According to PET-OMat-S (machine-learned potential), Cu7S5SeTe (space group R3m, No. 160) has a minimum optical phonon frequency ω_min at the Γ point (imaginary modes negative) of 20.15 cm^-1.

According to r2SCAN+rVV10, Cu2MnHfS4 (space group I-42m) (+1% biaxial strain in the (010) plane) has a harmonic mean of the directional hole effective masses of 1.457 m_e and a largest local magnetic moment (spin contribution) of 4.346 μ_B.

According to WC, ordered CoGe0.4Si0.6 (space group P2/m, No. 10) (remark: doubtful: it includes the strain energy of another functional's geometry) has an enthalpy of formation of -0.29 eV per atom.

According to GLLB-SC, C20Br14N4 (space group P-1) (at 3 GPa) has a calculated energy gap of 1.88 eV.

At the r2SCAN level, Ag5Al6 (space group Immm) (at 1.5 GPa) shows a DOS within ~0.4 eV of EF of 0.287 states/eV per atom.

According to PBEsol, Mg2Al (space group P2_1/m, No. 11) has a bulk modulus B0 of 47 GPa.

At the PBEsol level, MgNa2SnS4 (space group I-4, No. 82) (same cell size and shape as MgNa2SnSe4) shows an average electron effective mass of 0.32 m_e.

According to MACE-MPA-0 (machine-learned potential), Sr2ZnPBi (space group P2_1/m, No. 11) has a minimum optical phonon frequency ω_min at the Γ point (imaginary modes negative) of 37.58 cm^-1.

According to PBEsol0+SOC, Na2TiWN4 (space group I-4) has a calculated smallest direct gap of 4.276 eV, a Hill shear modulus of 39.46 GPa, a Young's modulus E in the Hill approximation of 101.0 GPa, an elastic stiffness coefficient c11 of 136.3 GPa, an elastic stiffness coefficient c12 of 36.44 GPa and an elastic stiffness coefficient c13 of 60.71 GPa.

According to rVV10, C10ZnMn2O10 (space group P-1) has a cell volume per atom of 14.7 Å^3/atom.

According to r2SCAN, B4Al3NAs6 (space group R3m) has a cell volume per atom of 16.5 Å^3/atom.

At the r2SCAN+D3(BJ) level, HfSnS2Te2 (space group P-3m1) (-1% biaxial strain in the (0001) plane) shows a DOS within ~0.2 eV of EF of 0.179 states/eV per atom and a mean in-plane stress σ∥ (positive = tensile) of -1.299 GPa.

At the HSE06 level, NaCoRhF6 (space group P312, No. 149) (same cell size and shape as AgCoRhF6) shows a power reflection coefficient at 589 nm of 4.384 %, an index of refraction at 589 nm of 1.530, a 589 nm extinction coefficient of 0.000, an index of refraction at 193 nm of 1.647 and a 193 nm extinction coefficient of 0.013.

At the MACE-MPA-0 (machine-learned potential) level, ordered BeS0.5Te0.5 (space group Pmc2_1, No. 26) (remark: without LO-TO splitting) shows an ω_max(Γ) of 494 cm^-1.

According to HSE06, AlAsSSe3 (space group P1, No. 1) (same cell size and shape as AlPSSe3) has a mean distance to the closest neighbouring atom of 2.265 Å and an average of the 4 shortest interatomic distances from the As site of 2.287 Å.

At the PBEsol level, MgV5O12 (space group C2) (+2% uniaxial strain along [100]) shows a cell volume per atom of 13.2 Å^3/atom.

According to LAK, NiAuSn8 (space group C222, No. 21) ((001) plane strained biaxially by -3%, remaining dimensions unchanged) has a calculated energy gap of 0.00 eV.

According to PBEsol, Hf2MoPb (space group P4/mmm, No. 123) has a DOS within ~0.2 eV of EF of 0.502 states/eV per atom, an average electron speed at the Fermi level of 4.299 10⁵ m/s, a Hill shear modulus of 43.71 GPa, a Young's modulus E in the Hill approximation of 117.7 GPa, an elastic stiffness coefficient c11 of 209.0 GPa and an elastic stiffness coefficient c12 of 115.1 GPa.

According to MS1, B2 MnPd (space group Pm-3m) (-3% biaxial strain in the (111) plane, other dimensions held) (remark: not the ground state; doubtful) has an average electron speed at the Fermi level of 5.613 10⁵ m/s.

According to HSE06, AuCuSnTe3 (space group P21/m) has a calculated energy gap of 0.00 eV.

According to PET-OMat-S (machine-learned potential), BaHfAsPO8 (space group Cm, No. 8) (under biaxial strain of +0.8% in the (100) plane) has an energy difference ΔE with respect to the unstrained lattice of 0.853 meV/atom and a mean in-plane stress σ∥ (positive = tensile) of 1.075 GPa.

At the evGW0@r2SCAN level, SiC (space group P3m1, No. 156) (under biaxial strain of +2% in the (11-20) plane) shows a calculated energy gap of 2.55 eV. In the lab, unstrained SiC (6H) shows a band gap of 3.0 eV (indirect, approximate).

At the r2SCAN level, V4Mn4Co (space group I4/mmm) (remark: doubtful) shows a cell volume per atom of 13.0 Å^3/atom.

At the r2SCAN level, NaBaTiBiO6 (space group F-43m, No. 216) (under biaxial strain of +1% in the (001) plane) (remark: doubtful) shows a harmonic mean of the directional hole effective masses of 1.349 m_e.

According to r2SCAN+D3(BJ), WMo2S2Se2Te2 (space group P3m1, No. 156) (under biaxial strain of -3% in the (0001) plane) has a lattice constant a of 3.220 Å, a c-axis length of 20.67 Å, a D_calc of 7.628 g cm⁻³, a mean distance to the closest neighbouring atom of 2.534 Å, a shortest bond length from Te to its first coordination sphere of 2.675 Å and a distance from Te to its farthest first-shell neighbor of 2.676 Å.

According to HSE06, fergusonite YNbO4 (space group C2/c) has a cell volume per atom of 12.2 Å^3/atom. In the lab, it shows a volume of 12.22 Å³/atom (diffraction).

At the rMS-RPBEl level, LaLuP2 (space group R-3m) shows an enthalpy of formation of -1.58 eV per atom.

According to TM, Rh3Pt4 (space group Immm, No. 71) has a DOS within ~0.2 eV of EF of 1.791 states/eV per atom.

At the HSE06 level, CaFe3O4 (space group Pm-3m) (spins parallel) shows a largest local magnetic moment (spin contribution) of 3.533 μ_B.

At the r2SCAN+D3(BJ) level, GaBN2 (space group P-6m2) (at 2 GPa) shows a cell volume per atom of 11.9 Å^3/atom.

At the PBEsol level, TiNbC (space group R3m, No. 160) (same cell size and shape as HfTiC) shows a DOS within ~0.4 eV of EF of 0.859 states/eV per atom.

At the LDA level, Sc2Rh4Pd2B (space group I4/mmm, No. 139) (remark: doubtful: it includes the strain energy of another functional's geometry) shows an enthalpy of formation of -0.79 eV per atom.